Simulation summary

Task: estimate the DFT-r2SCAN result for a β-SrHN(001) slab (t_film = 11.1 Å).
Answer: ionization potential (IP) 2.55 eV

Task: estimate the HSE12s result for a rhombohedral CoPd(10-11) slab [R-3m, rhombohedral] (t_film = 9.1 Å) (remark: doubtful: the cells may be in different spin or electronic states, so their differences needn't come from the stated change).
Answer: net magnetization 1.19 μB/atom

Task: estimate the PBEsol+DMFT result for Co2B [I4/mcm].
Answer: largest persistent d-electron local moment in the paramagnet 0.454 μB and largest instantaneous d-shell magnetic moment 1.493 μB

Q: What does mBEEF give for a tetragonal NaAlPo₂(101) slab [I4/mcm, tetragonal] (t_film = 5.3 Å)?
A: The electron affinity is 3.01 eV.

Q: What does SevenNet-0 (machine-learned potential) give for orthorhombic MgVO₃ [Cmcm, orthorhombic]?
A: The Voigt–Reuss–Hill shear modulus is 24.90 GPa, the Hill Young's modulus E_H is 68.99 GPa and the Voigt-Reuss-Hill Poisson ratio ν_VRH is 0.386.

Task: estimate the SCAN+rVV10 result for orthorhombic Ti₂Sb₂TeSe [Imm2, orthorhombic] (remark: doubtful: it includes the strain energy of another functional's geometry).
Answer: E_mix (ref. TiSbTe and TiSbSe, both Immm) 19.46 meV/atom

Task: estimate the DFT-HSE06 result for an orthorhombic Mg₃MoN₃(001) slab [Cmcm, orthorhombic] (t_film = 6.7 Å).
Answer: theoretical band gap E_g 0.00 eV

Task: estimate the mBEEF result for scandium at the zinc position (Sc_Zn) in hexagonal ZnSe (site fraction 1/24) (remark: doubtful: the moment doesn't fit the electron count, so bands are partly filled on this k-mesh).
Answer: total magnetic moment per cell 0.750 μB and maximum spin magnetic moment on a single atom 0.561 μB

Q: What does HISS give for cubic MgTiF₆ [Fm-3m, cubic]?
A: The theoretical widest band gap in the vicinity of the Fermi level is 7.887 eV and the theoretical E_gap (HOMO-LUMO) is 7.887 eV.

Task: estimate the DFT (LDA) result for an AlB2-type YB₂(10-11) slab [P6/mmm, hexagonal] (t_film = 15.9 Å) (remark: doubtful: it includes the strain energy of another functional's geometry).
Answer: specific surface energy 2.07 J m⁻²

Q: What does DFT (LDA) give for a rhombohedral Cd₂Hg₂STe₃(11-20) slab [R3m, rhombohedral] (t_film = 11.2 Å)?
A: The ionization potential (IP) is 5.39 eV.

Q: What does PBEsol+DMFT give for cubic Be₆NiO₈ [Fm-3m, cubic]?
A: The largest persistent d-electron local moment in the paramagnet is 0.044 μB and the largest instantaneous d-shell magnetic moment is 1.141 μB.

Q: What does DFT-r2SCAN give for tin at the aluminum position (Sn_Al) in tetragonal La₃Al₂O₇ [I4/mmm, tetragonal] (site fraction 1/8)?
A: The unit-cell parameter a is 3.813 Å, the lattice constant c is 20.33 Å, the average distance from the dopant site to its 6 nearest neighbors is 2.015 Å and the change in average atomic volume is 2.757 %.

Task: estimate the SevenNet-0 (machine-learned potential) result for Bi2AlGaO6 [Pcc2].
Answer: shear sound speed (polycrystalline) 2.300 km s⁻¹ and Debye temperature Θ_D from the average sound velocity 315.8 K

Task: estimate the DFT-PBEsol result for scandium at the tantalum position (Sc_Ta) in orthorhombic TaIrSi [Pnma, orthorhombic] (site fraction 1/8).
Answer: ΔE_sub -0.88 eV

Q: What does r²SCAN+D3(BJ) give for a neutral aluminum-on-silver antisite defect (Al_Ag) (next to 6 Ag, 1 Al and 7 Mg) in rhombohedral Mg₃Ag₄Al [R-3m, rhombohedral] (32-atom host supercell, chemical potentials taken from the elemental phases) (remark: doubtful: it includes the strain energy of another functional's geometry)?
A: The E_f is 0.72 eV.

Task: estimate the DFT-PBEsol result for an orthorhombic CdHg₂S₃(100) slab [Imm2, orthorhombic] (t_film = 10.4 Å).
Answer: ionization potential (IP) 5.65 eV

Task: estimate the DFT-r2SCAN result for selenium at the tellurium position (Se_Te) in A15 Nb₃Te (x_Se = 12.5%).
Answer: DOS within ~0.4 eV of E_F 0.492 states/eV per atom

Q: What does HISS give for a neutral niobium vacancy (V_Nb) in hexagonal ZrTa₂NbN₄ [P-6m2, hexagonal] (supercell size: 32 atoms)?
A: The DOS within ~0.4 eV of E_F is 0.238 states/eV per atom.

Task: estimate the PET-OMat-S (machine-learned potential) result for orthorhombic MgLaCd [Cmcm, orthorhombic].
Answer: Debye temperature Θ_D from the average sound velocity 187.6 K

Task: estimate the DFT-r2SCAN result for monoclinic Li₅CuO₄ [C2/m, monoclinic] (remark: doubtful).
Answer: harmonic mean of the directional hole effective masses 3.315 mₑ

Q: What does DFT-HSE06 give for Mg substituting for In (site 2 of 2) in PdIn [P6/mmm] (1 in 18) (remark: doubtful: it includes the strain energy of another functional's geometry)?
A: The ΔE_sub is -0.06 eV.

Q: What does DFT-PBEsol give for Au substituting for Ag in Pd2AgCuIn [R3m] (1 in 7)?
A: The DOS within ~0.4 eV of E_F is 0.526 states/eV per atom.

Q: What does vdW-DF-cx give for an isolated sheet of rhombohedral CdCl₂ [R-3m, rhombohedral] (3-layer)?
A: The theoretical band gap E_g is 3.67 eV.
Measurements on bulk CdCl2 (R-3m) find a band gap of 6.4 eV (single crystal, near-normal-incidence reflectance).

Task: estimate the r²SCAN+SOC result for hexagonal La₂Rh₃Ge [P6₃/mmc, hexagonal].
Answer: DOS within ~0.4 eV of E_F 0.640 states/eV per atom

Task: estimate the DFT-PBEsol result for rhenium at the manganese position (Re_Mn) in tetragonal In₂CuMnS₄ [I-42m, tetragonal] (site fraction 1/4).
Answer: unit-cell parameter a 5.548 Å, lattice constant c 11.45 Å, average distance from the dopant site to its 4 nearest neighbors 2.234 Å and change in average atomic volume 0.877 %

Q: What does DFT-PBEsol give for Ga2Al2N3P [R3m]?
A: The unit-cell parameter a is 3.272 Å and the lattice constant c is 33.13 Å.

Q: What does DFT-HSE06 give for the (010) surface of KTlO [C2/m] (3.6 Å film)?
A: The theoretical minimum direct band gap is 2.501 eV.

Task: estimate the DFT-HSE06 result for a neutral germanium vacancy (V_Ge) in monoclinic GeGa₄Se₇ [Pc, monoclinic] (48-atom host supercell, chemical potentials taken from the elemental phases) (remark: doubtful: it includes the strain energy of another functional's geometry).
Answer: E_f 2.26 eV

Task: estimate the DFT-PBEsol result for magnesium at the nickel position (Mg_Ni) in cubic FeNi₂O₄ [Fd-3m, cubic] (x_Mg = 25%) (remark: doubtful).
Answer: near-E_F spin polarization -41.24 %

Q: What does DFT-PBEsol give for gallium at the tin position (Ga_Sn) in cubic Ca₆SnO₈ [Fm-3m, cubic] (site fraction 1/4)?
A: The ΔE_sub is 2.14 eV.

Task: estimate the DFT-PBEsol result for sulfur at the tellurium position (S_Te) (site 1 of 3) in tetragonal HgZn₄Te₅ [I-4m2, tetragonal] (site fraction 1/25).
Answer: ΔE_sub -0.48 eV